DFT results

Crystal & Symmetry & Case & Method & Remark & Result & experiment \\
\hline
CaGa2P2 & No. 194 & under 3 GPa & PBE & - & relative volume variation -4.226 % & - \\
Ba2YNbO6 (BYNO) & No. 225 & under biaxial strain of +0.75% in the (110) plane & HSE06@PBE & - & computed minimum direct band gap 4.758 eV & unstrained Ba2YNbO6 (Fm-3m): band gap 3.8 eV (powder, diffuse reflectance) \\
In2GaAlO6 & R3 & +1% uniaxial strain along [0001] & GW (G₀W₀@PBEsol) & - & computed electronic band gap 3.79 eV & - \\
Cd2TiSnO6 & No. 146 & +2% (0001) biaxial strain, out-of-plane dimension fixed & PBEsol & doubtful & mh* (harmonic average over directions) 1.423 m_0; strain energy Es 11.61 meV/atom & - \\
Fe3Co2Ni & No. 123 & - & PET-OMat-S (machine-learned potential) & - & polycrystalline shear modulus in the Voigt-Reuss-Hill approximation 36.17 GPa; E_Hill 101.1 GPa; C11 171.7 GPa; C12 170.9 GPa; C13 150.7 GPa; C33 184.4 GPa & - \\
PdNi6 & No. 71 & under biaxial strain of -0.8% in the (010) plane & PBEsol & - & volume per atom 11.0 Å3/atom & - \\
Ce2TiAlO6 & P4/mmm & - & SevenNet-l3i5 (machine-learned potential) & - & volume per atom 11.5 Å3/atom & - \\
PbCO3 (lead carbonate) & No. 62 & - & PBE & - & computed electronic band gap 3.15 eV & band gap 4.4 eV \\
Si3C2Ge & No. 119 & - & PBEsol & - & volume per atom 13.1 Å3/atom & - \\
W3NbS6Se2 & No. 156 & - & LDA & doubtful & average DOS within approximately ±0.4 eV of the Fermi level 0.198 states/eV per atom & - \\
ScGaAlN3 & No. 107 & - & mBJ & - & mh* (harmonic average over directions) 0.431 m_0 & - \\
GdCu5 & No. 191 & +2% axial strain in the [11-20] direction & PBEsol & - & total magnetic moment per atom 1.20 μB per atom & - \\
AgNa4Cl5 & No. 71 & -4.5% (001) biaxial strain, out-of-plane dimension fixed & PBEsol & - & strain energy Es 23.66 meV/atom; mean in-plane stress (negative in compression) -4.067 GPa & - \\
Heusler Ni2MnSn & - & - & r²SCAN & - & total magnetic moment per atom 1.10 μB per atom & saturation moment per atom 1.02 μB \\
SmMn4GeSi & No. 58 & - & PBE & - & volume per atom 14.6 Å3/atom & - \\
Fe2Se3O9 & P63/m & -1.5% uniaxial strain along [0001] & PBEsol & not the ground state & max. atomic spin moment ms 3.928 μ_B; strain energy Es 1.141 meV/atom; uniaxial stress (+ tensile, − compressive) -1.370 GPa & - \\
LaCeBr6 & No. 174 & - & PBE & - & unit cell dimension a 8.191 Å; c 4.410 Å; volumetric mass density 4.915 g/cc; mean distance to the closest neighbouring atom 3.072 Å; minimum first-shell coordination distance d_min of La 3.081 Å; largest La–ligand distance in the first coordination shell 3.261 Å & - \\
PbInNH2 & No. 187 & - & PBE & doubtful & average DOS within approximately ±0.2 eV of the Fermi level 0.129 states/eV per atom & - \\
ScNbO4 & P-4m2 & - & GW (G₀W₀@PBEsol) & - & computed minimum direct band gap 3.441 eV & ScNbO4 (monoclinic wolframite-type, P2/c): band gap 4.8 eV (powder, UV-vis diffuse reflectance) \\
Heusler MoCo2Si & No. 225 & - & PBEsol & - & volumetric mass density 8.464 g/cc; mean distance to the closest neighbouring atom 2.489 Å; unit cell dimension a 5.747 Å; avg. NN distance at the Mo site (8 neighbors) 2.489 Å & - \\
CoMnNi & No. 156 & - & SevenNet-0 (machine-learned potential) & - & bulk modulus K 215 GPa & - \\
AuIn4 & No. 68 & - & MACE-MPA-0 (machine-learned potential) & - & polycrystalline shear modulus in the Voigt-Reuss-Hill approximation 6.91 GPa; E_Hill 19.67 GPa; νH 0.423; longitudinal acoustic velocity (polycrystalline average) 2.464 km/s; aggregate shear-wave velocity VS 0.902 km/s; ΘD (elastic) 103.4 K & - \\
CuCrO2 (cuprous chromite) & No. 12 & - & r²SCAN & - & volume per atom 10.9 Å3/atom & CuCrO2 (R-3m): volume 10.91 Å³/atom (diffraction) \\
Au4PbSnP4 & No. 38 & under biaxial strain of -2.25% in the (001) plane & PBE & - & strain energy Es 11.83 meV/atom; mean in-plane stress (negative in compression) -4.132 GPa & - \\